Formula & Symmetry & System & Functional & Remark & Result & observed \\
\hline
tetragonal YInAlN$_{3}$ & P4mm & 3 GPa & MACE-MPA-0 (machine-learned potential) & - & cell volume per atom 12.3 Å3/atom & - \\
trigonal In$_{7}$AlP$_{3}$Sb$_{5}$ & P3m1 & +2.4% isotropic strain within the (0001) plane & PBEsol & - & theoretical E$_{gap}$ 0.00 eV & - \\
Mo2As2O & R-3m & +1.5% uniaxial strain along [0001] & r2SCAN & - & density of states within about 0.2 eV of the Fermi energy 0.691 states/eV per atom; strain energy 2.420 meV per atom; uniaxial stress (+ tensile, − compressive) 2.567 GPa & - \\
monoclinic CaBeO$_{4}$ & P2$_{1}$/c & - & r2SCAN+D4 & - & hole eff. mass (directional harmonic avg.) 2.270 m_0 & - \\
HfNbW2Mo4 & P4/mmm & - & PBEsol & - & density of states within about 0.2 eV of the Fermi energy 0.573 states/eV per atom & - \\
hexagonal MoCrB$_{4}$ & P6/mmm & uniaxially strained by +0.75% along [1$\bar{1}$00] & PBE & - & density of states within about 0.4 eV of the Fermi energy 0.452 states/eV per atom; highest spin moment of any atom 1.941 μ_B; strain energy 0.737 meV per atom; uniaxial stress (+ tensile, − compressive) 3.911 GPa & - \\
tetragonal LiAg$_{2}$Al & P4/mmm & +1.5% isotropic strain within the (001) plane & r2SCAN & - & density of states within about 0.2 eV of the Fermi energy 0.238 states/eV per atom; average band velocity magnitude at E$_{F}$ 12.76 10⁵ m/s; average of the two in-plane principal stresses (tension taken as positive) 2.080 GPa & - \\
monoclinic VFeP$_{2}$S$_{6}$ & C2 & - & rVV10 & - & cell volume per atom 19.5 Å3/atom & - \\
WTi3O8 & Cmmm & - & PBE & doubtful: it includes the strain energy of another functional's geometry & formation energy from the elements -2.69 eV per atom & - \\
PtSe$_{2}$ (platinum diselenide) & - & sheet, +1% in-plane uniaxial strain perpendicular to the shortest lattice vector, other dimensions fixed & PBEsol & without LO-TO splitting & highest-frequency Γ mode without LO–TO splitting 230 cm^-1 & - \\
tetragonal PbTiO$_{3}$ (lead titanium oxide) & P4mm & +2.4% isotropic strain within the (001) plane & PBEsol & - & strain energy 7.789 meV per atom; average of the two in-plane principal stresses (tension taken as positive) 4.523 GPa & - \\
θ-tantalum mononitride & P$\bar{6}$m2 & - & r2SCAN+rVV10 & - & N(E$_{F}$) 0.027 states/eV per atom & - \\
InBPAs & P3m1 & +1.6% biaxial strain in the (10-10) plane, other dimensions held & LDA & - & density of states within about 0.2 eV of the Fermi energy 0.093 states/eV per atom; strain energy 6.388 meV per atom; average of the two in-plane principal stresses (tension taken as positive) 3.577 GPa & - \\
orthorhombic CsYHgSe$_{3}$ & Cmcm & +1% isotropic strain within the (001) plane & r2SCAN & - & hole eff. mass (directional harmonic avg.) 0.499 m_0; strain energy 1.000 meV per atom; average of the two in-plane principal stresses (tension taken as positive) 0.544 GPa & - \\
NaCl-type cadmium selenide & - & - & MACE-MPA-0 (machine-learned potential) & - & modulus of rigidity (Hill average) 26.28 GPa; E$_{VRH}$ 68.32 GPa; energy relative to wurtzite 151.2 meV per atom & CdSe (P63mc): shear modulus 15.3 GPa, Young's modulus 42 GPa \\
tetragonal ordered Zr$_{0.5}$Ti$_{0.5}$S$_{2}$ & P$\bar{4}$m2 & - & PET-OMat-S (machine-learned potential) & - & cell volume per atom 19.7 Å3/atom & - \\
rhombohedral Sc$_{2}$InGaO$_{6}$ & R3 & - & rSCAN & - & electron effective mass 0.41 m_0 & - \\
tetragonal Sr$_{2}$CaCr$_{2}$O$_{6}$ & I4/mmm & - & PBE+U & - & lattice parameter along the a axis 3.910 Å; c 19.59 Å & - \\
Bi$_{2}$SeTe$_{2}$ & - & sheet & HSEsol & - & ionization energy 5.86 eV & - \\
Fe4Ni & Fmmm & +1% biaxial strain in the (001) plane & PBEsol & - & lattice parameter along the a axis 2.865 Å; unit-cell parameter b 3.943 Å; c 19.41 Å; mass per unit volume 8.546 g/cm³; mean distance to the closest neighbouring atom 2.409 Å; min. Ni–1NN distance 2.403 Å & - \\
ordered Hf$_{0.5}$Zr$_{0.5}$S$_{2}$ & - & sheet & HSE06@PBE & - & ionization energy 6.88 eV & - \\
FeB-type hafnium monosilicide & - & - & LDA & - & cell volume per atom 16.4 Å3/atom & volume 16.97 Å³/atom (diffraction) \\
monoclinic Hf$_{2}$WMoN$_{4}$ & C2/m & 1.5 GPa & PET-OMAD-S (machine-learned potential) & - & cell volume per atom 10.7 Å3/atom & - \\
monoclinic Al$_{2}$Sn$_{2}$O$_{7}$ & C2/m & - & PBEsol & doubtful: it relaxed to a cell whose proportions differ from the given one's by over 8% & cell volume per atom 12.6 Å3/atom & - \\